First-principles data

[DFT (PBEsol)] AlB2-type TiB2 (space group P6/mmm): bulk modulus B = 265 GPa; vs observed: bulk modulus = 260 GPa (powder, high-pressure X-ray diffraction)